Calculated properties

When PtCa2H4 in I4/mmm is calculated with DFT-LDA, the electron band mass is 0.14 m₀.
When N in C2221 (at 3 GPa) is calculated with r²SCAN+D3(BJ) (remark: without LO-TO splitting), the highest Γ-point phonon frequency is 2422 cm^-1. Experimentally, N2 (Pa-3) at ambient pressure has a highest zone-centre phonon of 2328 cm⁻¹ (Raman).